Task: estimate the HSE06 result for the LaMg₈ (110) surface in I4/mmm, no. 139 (20.3 Å thin film).
Answer: calculated band gap 0.0 eV

Task: estimate the PBEsol result for Ni₃Ta₄ in Cmmm, no. 65.
Answer: D(E) averaged from about 0.4 eV below to about 0.4 eV above EF 0.912 states/eV per atom

Task: estimate the HISS result for a neutral Ge-on-Al antisite defect in Al₂EuGe₂ in P-3m1, no. 164 (30-atom supercell).
Answer: D(E) averaged from about 0.4 eV below to about 0.4 eV above EF 0.110 states/eV per atom, spin polarisation near the Fermi level 19.38 %, total magnetization of the cell 42.17 μ_B and largest on-site spin moment 6.941 μ_B

Task: estimate the HSE06 result for the InZrSeS (11-20) surface in R3m, no. 160 (5.4 Å thin film).
Answer: D(E) averaged from about 0.2 eV below to about 0.2 eV above EF 0.133 states/eV per atom

Task: estimate the LDA result for SnZn₅Sc₆ in Cmmm, no. 65 (remark: doubtful: it includes the strain energy of another functional's geometry).
Answer: E_f -0.4 eV per atom

Q: What does r2SCAN+rVV10 give for the (100) surface of dizirconium silicide (Zr₂Si) in I4/mmm, no. 139 (5.8 Å thin film)?
A: The E_vac − EF is 3.6 eV.

Task: estimate the HSE12s result for MgPbSn4Se6 in P2/m (remark: doubtful: the k-points may have missed a band edge, or a crossing of bands).
Answer: calculated highest occupied to lowest unoccupied eigenvalue gap 0.025 eV

Q: What does PBEsol give for Cd substituting for Ga in Mg2PdGa3 in P63/mmc (1 in 18)?
A: The D(E) averaged from about 0.4 eV below to about 0.4 eV above EF is 0.282 states/eV per atom.

Q: What does PBEsol give for YAu3Ga2 in C2/m?
A: The atomic volume is 18 Å3/atom.

Q: What does r2SCAN give for AlCuRh₂ in P4/mmm, no. 123?
A: The D(E) averaged from about 0.4 eV below to about 0.4 eV above EF is 0.808 states/eV per atom.

Task: estimate the GFN1-xTB (tight binding) result for rock-salt TiN in Fm-3m.
Answer: atomic volume 9 Å3/atom
Experimentally, TiN (Fm-3m) has a volume of 9.51 Å³/atom (diffraction).

Q: What does vdW-DF3-opt2 give for a neutral Ge vacancy in Sc2RhGeSi in C2/m (30-atom cell, from the pure elements) (remark: doubtful: it includes the strain energy of another functional's geometry)?
A: The formation energy is 3.2 eV.

Q: What does r2SCAN0 give for a neutral Ba vacancy in Ba2H3I in P-3m1 (24-atom cell)?
A: The calculated largest energy gap near the Fermi level is 4.568 eV and the calculated highest occupied to lowest unoccupied eigenvalue gap is 4.568 eV.

Q: What does DD-RSH-CAM give for a neutral O vacancy (site 2 of 2) in YLuSc2O6 in R3 (40-atom cell)?
A: The calculated largest energy gap near the Fermi level is 4.158 eV and the calculated highest occupied to lowest unoccupied eigenvalue gap is 3.219 eV.

Task: estimate the r2SCAN result for a neutral Y vacancy in Fe₂Y₂CSi₂ in C2/m, no. 12 (28-atom supercell).
Answer: largest host-atom relaxation distance 0.166 angstrom

Task: estimate the PBEsol result for Hg₄Mg₃CaAs₄ in P1, no. 1 (remark: doubtful: the cell and its end members may not have kept one structure).
Answer: mixing enthalpy with respect to C2/m CaHgAs and C2/m MgHgAs 44.87 meV per atom

Q: What does optPBE-vdW give for the Ga₂In₂La₃ (010) surface in C2/m, no. 12 (10.4 Å thin film) (remark: doubtful: it includes the strain energy of another functional's geometry)?
A: The specific surface energy is 1.0 J m⁻².

Q: What does r2SCAN give for neutral interstitial H in Sn₂La₆Te₃S in P-1, no. 2 (36-atom supercell)?
A: The largest host-atom relaxation distance is 0.175 angstrom.

Task: estimate the r2SCAN result for the Sn₃Ni₂RhLa₃ (10-10) surface in P-62m, no. 189 (12.8 Å thin film).
Answer: specific surface energy 1.1 J m⁻²

Q: What does SevenNet-l3i5 (machine-learned potential) give for CuLa₃ in P4/mmm, no. 123 (remark: doubtful: it relaxed to a cell whose proportions differ from the given one's by over 8%)?
A: The atomic volume is 31 Å3/atom.

Task: estimate the PBEsol result for Zn₂SrAs₂ in I4/mmm, no. 139.
Answer: atomic volume 21 Å3/atom

Q: What does r2SCAN+SOC give for a neutral Ag interstitial in Au3Ag2 in I4/mmm (25-atom cell, Ag-rich) (remark: doubtful: it includes the strain energy of another functional's geometry)?
A: The formation energy is 3.5 eV.

Task: estimate the HSE06 result for a (11-20) thin film of Sc₂SiS (~7 Å thick ({110} of the parent cubic lattice), outermost Sc replaced by Y).
Answer: E_vac − EF 3.6 eV

Task: estimate the r2SCAN result for the (110) surface of CsCl-type LaAg in Pm-3m (10.6 Å film).
Answer: specific surface energy 0.8 J m⁻²